With DFT (PBE), we obtain for neutral interstitial hydrogen (H_i) in Zr2AlN [#194] (periodic cell with 32 atoms) a density of states N(E) averaged over approximately E_F ± 0.4 eV of 0.369 states/eV per atom.

Calculations on C substituting for B (site 2 of 4) in WCrB8 [C2/m] (12.5% C) with DFT-LDA yield a density of states N(E) averaged over approximately E_F ± 0.4 eV of 0.197 states/eV per atom.

Calculations on Ta5NbN6 [P-62m] with r2SCAN meta-GGA yield a density of states N(E) averaged over approximately E_F ± 0.4 eV of 0.097 states/eV per atom.

Calculations on Zr2InC MAX phase with DFT (PBE) yield a density of states N(E) averaged over approximately E_F ± 0.4 eV of 0.336 states/eV per atom.

Calculations on Cu3Sn [#194] with r2SCAN+rVV10 yield a density of states N(E) averaged over approximately E_F ± 0.4 eV of 0.251 states/eV per atom.

With DFT (PBEsol), we obtain for titanium replacing zirconium (Ti_Zr) in ordered Hf0.5Zr0.5N [#187] (site fraction 1/9) a density of states N(E) averaged over approximately E_F ± 0.4 eV of 0.257 states/eV per atom.

With DFT-LDA, we obtain for Si8GeC5Sn2 [P3m1] a density of states N(E) averaged over approximately E_F ± 0.4 eV of 0.252 states/eV per atom.

Calculations on a neutral cobalt vacancy (V_Co) in IrCoAl2 [#123] (periodic cell with 32 atoms) with DFT (PBEsol) yield a density of states N(E) averaged over approximately E_F ± 0.4 eV of 0.298 states/eV per atom, a spin polarization ratio near the Fermi energy of 0.34 %, a total spin magnetic moment of the cell of 0.342 Bohr magnetons and a max. atomic spin moment m_s of 0.102 Bohr magnetons.

With SCAN, we obtain for a neutral native nitrogen interstitial (N_i) in δ′-NbN (periodic cell with 36 atoms) a density of states N(E) averaged over approximately E_F ± 0.4 eV of 0.179 states/eV per atom.

With DFT (PBE), we obtain for Ta3Hf3Sb2 [#25] a density of states N(E) averaged over approximately E_F ± 0.4 eV of 1.007 states/eV per atom.

Calculations on WC-type MoC with DFT (PBE) yield a density of states N(E) averaged over approximately E_F ± 0.4 eV of 0.232 states/eV per atom.

With DFT (PBEsol), we obtain for O substituting for N (next to 4 Ta and 2 W) in Ta3VW2N6 [Pmm2] (16.7% O) a density of states N(E) averaged over approximately E_F ± 0.4 eV of 0.471 states/eV per atom.

With r2SCAN meta-GGA, we obtain for tungsten replacing molybdenum (W_Mo) in MoAg [#11] (site fraction 1/16) a density of states N(E) averaged over approximately E_F ± 0.4 eV of 0.514 states/eV per atom.

Calculations on a neutral oxygen vacancy (Vac_O) in corundum-type V2O3 (periodic cell with 40 atoms) with DFT (PBE) yield a density of states N(E) averaged over approximately E_F ± 0.4 eV of 0.859 states/eV per atom, a total spin magnetic moment of the cell of 0.004 Bohr magnetons and a max. atomic spin moment m_s of 1.125 Bohr magnetons.

Calculations on WNb3S7Se [P3m1] with PBE+D3(BJ) (remark: doubtful) yield a density of states N(E) averaged over approximately E_F ± 0.4 eV of 0.531 states/eV per atom.

With vdW-DF-cx, we obtain for gallium replacing silicon (Ga_Si) (next to 3 Mo, 5 Si, 1 Ta and 1 Ti) in TiTaMo2Si8 [#21] (with 12.5% gallium) a density of states N(E) averaged over approximately E_F ± 0.4 eV of 0.376 states/eV per atom.

With DFT (PBEsol), we obtain for a neutral platinum vacancy (V_Pt) in a sheet of HfPtSe2Te2 (periodic cell with 36 atoms) (remark: doubtful) a density of states N(E) averaged over approximately E_F ± 0.4 eV of 0.268 states/eV per atom.

Calculations on hafnium replacing titanium (Hf_Ti) (site 1 of 4) in ordered TiSi0.5Ge0.5 [#11] (site fraction 1/16) with DFT (PBEsol) yield a density of states N(E) averaged over approximately E_F ± 0.4 eV of 0.445 states/eV per atom.

With DFT-LDA, we obtain for PtNiGe2 [#31] a density of states N(E) averaged over approximately E_F ± 0.4 eV of 0.310 states/eV per atom.

Calculations on Hf3Ru3BiP2 [#174] with SCAN yield a density of states N(E) averaged over approximately E_F ± 0.4 eV of 0.435 states/eV per atom.

In the lab, BaCoO3 (P63/mmc) shows an ordered moment of 0.53 μB (hexagonal, chains of face-sharing CoO6 octahedra, for Co, neutron powder diffraction). With DFT (PBEsol), we obtain for 2H-BaCoO3 [#194] a density of states N(E) averaged over approximately E_F ± 0.4 eV of 0.446 states/eV per atom, a spin polarization ratio near the Fermi energy of -72.54 % and a max. atomic spin moment m_s of 0.776 Bohr magnetons.

With r2SCAN meta-GGA, we obtain for Ta substituting for Ti in 1T-TiS2 [P-3m1] (1 in 9) (remark: doubtful) a density of states N(E) averaged over approximately E_F ± 0.4 eV of 0.203 states/eV per atom.

Calculations on Zr2Ga [#140] with PW91 yield a density of states N(E) averaged over approximately E_F ± 0.4 eV of 1.032 states/eV per atom.

With r2SCAN meta-GGA, we obtain for neutral antisite gold on the tin sublattice (Au_Sn) (site 2 of 2) in PtAuSn8 [#5] (periodic cell with 30 atoms) a density of states N(E) averaged over approximately E_F ± 0.4 eV of 0.388 states/eV per atom.

Calculations on arsenic replacing selenium (As_Se) (site 1 of 3) in Ti2ZrS3Se3 [#156] (with 16.7% arsenic) with LDA+SOC yield a density of states N(E) averaged over approximately E_F ± 0.4 eV of 0.374 states/eV per atom.

Calculations on Co5Pd [#8] with r2SCAN meta-GGA yield a density of states N(E) averaged over approximately E_F ± 0.4 eV of 0.805 states/eV per atom, a spin polarization ratio near the Fermi energy of -66.92 % and a max. atomic spin moment m_s of 1.971 Bohr magnetons.

Calculations on MoVS2Se2 [#187] with DFT-LDA yield a density of states N(E) averaged over approximately E_F ± 0.4 eV of 0.381 states/eV per atom, a spin polarization ratio near the Fermi energy of -4.31 % and a max. atomic spin moment m_s of 0.432 Bohr magnetons.

Calculations on a neutral germanium vacancy (Vac_Ge) in Zr2V2GeSi [#99] (periodic cell with 24 atoms) with r2SCAN+rVV10 yield a density of states N(E) averaged over approximately E_F ± 0.4 eV of 0.659 states/eV per atom.

With DFT (PBEsol), we obtain for a neutral carbon vacancy (V_C) (next to 3 Si) in Pt2Si3C3Sn2 [#156] (periodic cell with 40 atoms) a density of states N(E) averaged over approximately E_F ± 0.4 eV of 0.309 states/eV per atom.

Calculations on hafnium replacing zirconium (Hf_Zr) in C15 ZrMo2 (with 12.5% hafnium) with DFT (PBEsol) yield a density of states N(E) averaged over approximately E_F ± 0.4 eV of 0.611 states/eV per atom.

With DFT (PBEsol), we obtain for a neutral Mo-on-W antisite in WMoN [I-4m2] (30-atom cell) a density of states N(E) averaged over approximately E_F ± 0.4 eV of 0.615 states/eV per atom.

Calculations on a neutral scandium vacancy (V_Sc) in Sc3TiN4 [#221] (periodic cell with 32 atoms) with DFT (PBEsol) yield a density of states N(E) averaged over approximately E_F ± 0.4 eV of 0.106 states/eV per atom.